Simulation summary

Compound; Symmetry; System; Functional; Remark; Result; expt.
La5YIn6; Immm; (001) surface, 8.2 Å film; DFT (r2SCAN); -; surface formation energy 0.85 J m⁻²; -
Ba₆NO₃F₂; #12; -; DFT (r2SCAN); -; mean density of states in a window of roughly ±0.4 eV centred on EF 0.195 states/eV per atom; -
Ca₂MgPt₄Al₃; #115; -; r²SCAN+SOC; -; mean density of states in a window of roughly ±0.4 eV centred on EF 0.395 states/eV per atom; -
(11-20)-oriented Co₂NiAl₄ surface; #160; thickness t = 5.4 Å; hybrid DFT (HSE06); -; magnetic moment 0.47 Bohr magnetons per atom; -
(001)-oriented CaLa₂Pd surface; #62; thickness t = 9.6 Å; PET-OMAD-S (machine-learned potential); -; surface formation energy 0.66 J m⁻²; -
RuCo₂Ni₃Al₆; #25; -; DFT-PBEsol; -; "mean density of states in a window of roughly ±0.4 eV centred on EF 0.458 states/eV per atom; spin polarization near EF 0.52 %; highest spin moment of any atom 0.093 μB"; -
Mn₅Ni; #189; Al dopant on a Ni site, doped with 25% aluminum; DFT (r2SCAN); -; mean density of states in a window of roughly ±0.4 eV centred on EF 1.156 states/eV per atom; -
(100)-oriented FePd₂Cu surface; #139; thickness t = 9.7 Å; DFT (LDA); -; "mean density of states in a window of roughly ±0.2 eV centred on EF 0.819 states/eV per atom; spin polarization near EF -64.86 %; highest spin moment of any atom 3.167 μB"; -
(010)-oriented KGeF₂Cl surface; #11; thickness t = 5.9 Å; DFT (r2SCAN); -; theoretical lowest direct band-gap energy E_dir 4.497 eV; -
(001)-oriented ZrNiGe surface; #62; thickness t = 7.3 Å; PET-OMAD-S (machine-learned potential); -; surface formation energy 2.36 J m⁻²; -
La6SbBi3As2; C2; -; vdW-DF2; doubtful: it includes the strain energy of another functional's geometry; excess enthalpy over a mechanical mixture of C2/m La₆SbBi₅ and C2/m La₆SbAs₅ 24.81 meV/atom; -
CuPdBiSe3; P212121; (010) surface, 7.9 Å film; rMS-RPBEl; -; electron affinity χ 4.61 eV; -
MgTl₂SnTe₄; #121; neutral native Sn interstitial, 32-atom cell, μi = μi(pure element); LAK; doubtful: it includes the strain energy of another functional's geometry; E_f 3.10 eV; -
Ti₂BiSb; #4; -; hybrid DFT (HSE06); -; formation energy -0.37 eV per atom; -
Ba₄AuAg₂; #12; -; hybrid DFT (HSE06); -; mean density of states in a window of roughly ±0.2 eV centred on EF 0.630 states/eV per atom; -
K3Pt2O4; Cmcm; neutral K vacancy (6-fold site), 36-atom cell, from the pure elements; DFT-PBEsol; -; E_f 2.36 eV; -
(11-20)-oriented Cd₃ZnSTe₃ surface; #160; thickness t = 4.4 Å; DFT (r2SCAN); -; surface formation energy 0.23 J m⁻²; -
TiAg₂Cu₃Al₄; #8; neutral Ag vacancy defect (13-fold site), 30-atom cell, μi = μi(pure element); DFT (r2SCAN); doubtful: it includes the strain energy of another functional's geometry; E_f 0.32 eV; -
Y₂Co₂Ga; #127; neutral Ga vacancy defect, 30-atom cell, μi = μi(pure element); SevenNet-l3i5 (machine-learned potential); -; E_f 1.80 eV; -
CdZn₃O₄; #215; -; DFT (r2SCAN); -; a-axis length 4.692 Å; -
CaIrP; P213; -; PET-MAD-S 1.6 (machine-learned potential); -; "polycrystalline shear modulus in the Voigt-Reuss-Hill approximation 23.12 GPa; Hill-averaged Young's modulus 64.80 GPa; C11 126.1 GPa; C12 101.7 GPa; C44 35.39 GPa; Poisson's ratio (Hill) 0.402"; -
RbNa₂AuO₂; #58; -; hybrid DFT (HSE06); -; cell volume per atom 19.2 Å³ per atom; volume = 18.90 Å³/atom (diffraction)
(11-20)-oriented La₂CoCuO₆ surface; #148; thickness t = 5.5 Å; r²SCAN+rVV10; -; "mean density of states in a window of roughly ±0.2 eV centred on EF 0.164 states/eV per atom; spin polarization near EF -47.40 %; highest spin moment of any atom 2.045 μB"; -
(110)-oriented Nb₈W surface; #139; thickness t = 6.9 Å; DFT-PBEsol; -; work function Φ 4.68 eV; -
WMoC; P-3m1; (10-10) surface, 5.3 Å film; DFT (LDA); -; work function Φ 3.62 eV; -
Ta₄WRu; -; (110) thin film, thickness ~9 Å, Co replacing the outermost Ru atoms; hybrid DFT (HSE06); doubtful; mean density of states in a window of roughly ±0.2 eV centred on EF 0.456 states/eV per atom; -
Sc₃Rh₄Ga; #166; Pt dopant on a Rh site (8-fold site), 1 out of 16; SevenNet-0 (machine-learned potential); -; ΔE_sub -0.11 eV; -
RbH2SeI; Pmma; Cl substituting for I, 25% Cl; DFT (r2SCAN); doubtful; "a-axis length 9.895 Å; cell length c 6.300 Å; mean dopant–neighbour distance over the 2 closest atoms 2.577 Å; per-atom volume change ΔV/V0 -6.284 %"; -
LaCuIn; P31m; Pb substituting for In, 1 in 9; DFT (r2SCAN); -; mean density of states in a window of roughly ±0.4 eV centred on EF 0.597 states/eV per atom; -
PtAl₄Si; #123; neutral Si vacancy defect, 24 atoms per supercell; DFT-PBEsol; -; mean density of states in a window of roughly ±0.4 eV centred on EF 0.311 states/eV per atom; -
C54 TiGe2; Fddd; (110) surface, 4.3 Å film; HSE12; -; theoretical band gap 0.00 eV; bulk TiGe2 (Fddd): band gap = 0 eV (metallic, no gap)
IrPdNi2Si2; P4mm; neutral Pd-on-Ir antisite, 24-atom cell; DFT-PBEsol; -; mean density of states in a window of roughly ±0.4 eV centred on EF 0.318 states/eV per atom; -